formula; symmetry; method; result; expt.
CoTcO3; Fddd; r2SCAN+U; "highest magnetic moment on any atom 2.55 μB; saturation magnetic polarisation Js 0.00 T; ferromagnetic stabilization energy relative to the lowest competing magnetic order -166 meV per magnetic atom"; -
tetragonal LaCo2As2; I4/mmm; PBE; "highest magnetic moment on any atom 0.79 μB; saturation magnetic polarisation Js 0.22 T; unsigned degree of spin polarisation at EF 3 %; ferromagnetic stabilization energy relative to the lowest competing magnetic order 14 meV per magnetic atom"; net moment = 0.176 μB/atom (with 1.98 Co atoms per formula unit, at 10 K, from the magnetisation in a field, on a polycrystal)
triclinic FeTiO3; P-1; r2SCAN+U; "highest magnetic moment on any atom 3.42 μB; saturation magnetic polarisation Js 0.00 T; ferromagnetic stabilization energy relative to the lowest competing magnetic order -2 meV per magnetic atom"; FeTiO3 (R-3): ordered moment = 4 μB (for Fe, approximate, neutron diffraction)
monoclinic FeSeBr7; Pc; r2SCAN+rVV10; "highest magnetic moment on any atom 3.75 μB; saturation magnetic polarisation Js 0.00 T; ferromagnetic stabilization energy relative to the lowest competing magnetic order -3 meV per magnetic atom"; -
orthorhombic MnIrP; Pnma; PBE; "highest magnetic moment on any atom 3.04 μB; saturation magnetic polarisation Js 0.88 T; unsigned degree of spin polarisation at EF 58 %; ferromagnetic stabilization energy relative to the lowest competing magnetic order 65 meV per magnetic atom"; -
monoclinic CuMnF4; C2/m; HSE06; "highest magnetic moment on any atom 4.24 μB; saturation magnetic polarisation Js 0.62 T; ferromagnetic stabilization energy relative to the lowest competing magnetic order 8 meV per magnetic atom"; -
tetragonal TcF4; I-42m; r2SCAN; "highest magnetic moment on any atom 1.52 μB; saturation magnetic polarisation Js 0.00 T; ferromagnetic stabilization energy relative to the lowest competing magnetic order -46 meV per magnetic atom"; -
rhombohedral Y2Fe6Co9Al2; R-3m; r2SCAN; "highest magnetic moment on any atom 2.86 μB; saturation magnetic polarisation Js 1.36 T; unsigned degree of spin polarisation at EF 48 %; ferromagnetic stabilization energy relative to the lowest competing magnetic order 159 meV per magnetic atom"; -